tetragonal Hf$_2$Sn [I4/mmm], keeping the Ti$_2$Sn lattice; r²SCAN; resistivity ρ at 300 K: 26.9 μΩ·cm
hexagonal Y$_2$ScGa$_6$ [P6/mmm]; PBEsol (remark: without LO-TO splitting); highest phonon wavenumber at q = 0 (without LO–TO splitting): 295 cm⁻¹
Pb2Sn2Se2TeS [Cm], +1.6% uniaxial strain along [010], other dimensions held; r²SCAN; E$_{strained}$ − E$_{unstrained}$: 1.748 meV atom⁻¹; uniaxial stress (tension positive): 1.180 GPa
trigonal SrBi$_2$Se$_6$ [P$\bar{3}$1m]; PBEsol+D3; calculated energy band gap: 0.00 eV
orthorhombic LiTlCl$_2$ [Cmcm]; r²SCAN; density ρ: 4.558 g/cm^3; mean distance to the closest neighbouring atom: 2.579 Å; lattice parameter a: 4.037 Å; b: 14.35 Å; lattice constant c: 7.101 Å; average Cl-site bond length (2 nearest neighbors): 2.358 Å
tetragonal Nb$_2$Al$_3$ [P4/m]; r²SCAN; density ρ: 5.415 g/cm^3; mean distance to the closest neighbouring atom: 2.703 Å; lattice parameter a: 6.344 Å; lattice constant c: 4.065 Å; average Nb-site bond length (12 nearest neighbors): 2.860 Å
trigonal GaAl$_3$N$_2$As$_2$ [P3m1]; LDA; DOS near E$_F$ (about ±0.2 eV): 0.084 states/eV per atom
rhombohedral Mg$_2$Zn$_3$STe$_4$ [R3m]; PBEsol+U; hole eff. mass (directional harmonic avg.): 0.314 m_0
Au3GeS4 [I-42m]; r2SCAN+SOC; DOS near E$_F$ (about ±0.2 eV): 0.550 states/eV per atom
tetragonal CdCrSn [P4/nmm]; r2SCAN+rVV10; magnetization M: 0.00 μB per atom
monoclinic Sr$_2$Mg$_2$Au$_2$Si$_3$Ge [C2]; r2SCAN+SOC; formation enthalpy: -0.55 eV atom⁻¹
rhombohedral Al$_5$As$_3$Sb$_2$ [R3m], keeping the Ga$_5$As$_3$Sb$_2$ lattice; PBEsol; calculated E$_g$ (direct): 0.616 eV
Si4GeC3 [P-43m]; PBEsol+D3(BJ)+SOC; DOS near E$_F$ (about ±0.2 eV): 0.133 states/eV per atom
tetragonal IrIn$_2$ [I4/mcm]; PET-OMat-S (machine-learned potential); formation enthalpy: -0.16 eV atom⁻¹
monoclinic ZrTaWMo [Pm]; PBEsol; resistivity ρ at 300 K: 18.2 μΩ·cm
MnSiAl [P42/mmc]; HSE12s; magnetization M: 1.18 μB per atom
Ba2SrCaCu [P4/mmm], on the lattice of Ba2SrCaAg; r²SCAN; phonon contribution to the basal-plane electrical resistivity at 300 K: 38.48 μΩ·cm; 300 K lattice-scattering resistivity along c: 44.08 μΩ·cm; EPC constant λ: 0.181; electronic mean free path ℓ at 300 K: 10.72 nm
monoclinic Cs$_2$HfCl$_4$Br$_2$ [C2/m], +3% (100) biaxial strain; HSE06+BSE; lowest direct exciton binding energy: 1.763 eV; lowest bright exciton energy: 3.620 eV; index of refraction at 589 nm (excitons included): 1.916
monoclinic Cu$_2$Te$_2$S [C2/m], +3% (001) biaxial strain; PBEsol; lowest Γ-point phonon frequency excluding acoustic modes (imaginary reported as negative): 35.73 cm⁻¹
Ca2HfZrSbP3 [Pm], -0.5% biaxial strain in the (001) plane; vdW-DF3-opt2; DOS near E$_F$ (about ±0.2 eV): 0.184 states/eV per atom
tetragonal Ru$_2$Rh$_4$In$_5$Ga [I4mm], uniaxial strain ε = +1% along [110]; r2SCAN+rVV10; DOS near E$_F$ (about ±0.4 eV): 0.373 states/eV per atom; E$_{strained}$ − E$_{unstrained}$: 0.785 meV atom⁻¹; uniaxial stress (tension positive): 1.617 GPa
cubic Ca$_2$CdSi [Fm$\bar{3}$m]; PBEsol; resistivity ρ at 300 K: 35.2 μΩ·cm
cubic TiCrNiAl [F$\bar{4}$3m], uniaxial strain ε = +2.4% along [001]; MACE-MPA-0 (machine-learned potential); E$_{strained}$ − E$_{unstrained}$: 3.055 meV atom⁻¹; uniaxial stress (tension positive): 2.812 GPa
cubic TlRbHgTe [F$\bar{4}$3m]; WC (remark: without LO-TO splitting); highest phonon wavenumber at q = 0 (without LO–TO splitting): 97 cm⁻¹
Ta2PtPd [Amm2]; PBEsol (remark: without LO-TO splitting); highest phonon wavenumber at q = 0 (without LO–TO splitting): 217 cm⁻¹
BaK2HfSe3S [P1]; BEEF-vdW; calculated energy band gap: 2.80 eV
triclinic Cu$_3$As$_2$O$_8$ [P$\bar{1}$]; PBEsol (remark: not the ground state; without LO-TO splitting); highest phonon wavenumber at q = 0 (without LO–TO splitting): 821 cm⁻¹
primitive-mixed CuAu Cu$_2$ZnSnS$_4$, -1.2% (001) biaxial strain; HSE06; volume per atom: 20.0 A^3/atom; vs experiment: unstrained Cu2ZnSnS4 (I-4): volume 20.02 Å³/atom (293 K, diffraction)
β-Ga$_2$Se$_3$; DD-r2SCANH; calculated E$_g$ (direct): 2.434 eV; vs experiment: band gap 2.28 eV (optical absorption edge)
tetragonal AuPd$_4$ [I4/mmm]; HSEsol; DOS near E$_F$ (about ±0.2 eV): 0.793 states/eV per atom
cubic TaV$_2$Ru [F$\bar{4}$3m]; PBEsol+DMFT; maximum dynamically screened moment of a d shell in the paramagnetic state: 0.294 μB; largest instantaneous d-shell moment m$_{inst}$: 1.882 μB; quasiparticle mass enhancement factor m*/m$_b$: 1.251
tetragonal SrCa$_3$S$_4$ [P4/mmm]; HSE06; K$_0$: 57 GPa